Simulation summary

r2SCAN+D3(BJ) run on stannous oxide (space group No. 31), [001]–[010] shear strain: +1.8% finished: mean distance to the nearest neighbour = 2.121 Å, shortest distance from Sn to its first shell of neighbours = 2.121 Å, longest distance from Sn to its first shell of neighbours = 2.133 Å
GGA-PBEsol run on Fe3PtPd4 (space group Pmmm) finished: magnetic moment = 1.33 μB/atom
rVV10 run on Sn2SiSSe5 (space group No. 156) finished: lowest optical phonon at the zone centre (negative if imaginary) = 19.17 cm⁻¹
LDA+SOC run on WAl5 (space group R32), -1% biaxial strain in the (10-10) plane finished: density of states within about 0.2 eV of the Fermi level = 0.252 states/eV per atom, energy relative to the unstrained cell = 2.866 meV/atom, mean in-plane stress, positive in tension = -3.119 GPa
EAM (force field) run on Co2NiPt2 (space group No. 160) (remark: doubtful: the cell is unstable against strain in DFT) finished: elastic constant C44 = 45.73 GPa, Poisson's ratio (Hill average) = 0.398, longitudinal speed of sound in a polycrystal = 4.477 km/s, transverse speed of sound in a polycrystal = 1.842 km/s, elastic Debye temperature = 271.3 K
r²SCAN run on copper vanadium selenide (space group No. 31) finished: calculated band gap = 0.26 eV
GFN1-xTB (tight binding) run on TiSSe, 2D sheet, uniaxially strained in-plane by +1%, normal to a shortest lattice vector (remark: without LO-TO splitting) finished: highest zone-center phonon = 304 cm-1
LDA run on fluorite-type SnO2 (space group Fm-3m) finished: calculated band gap = 0.28 eV [experimental value: SnO2 (rutile, P42/mnm): band gap 3.8 eV (powder, UV-vis-NIR diffuse reflectance)]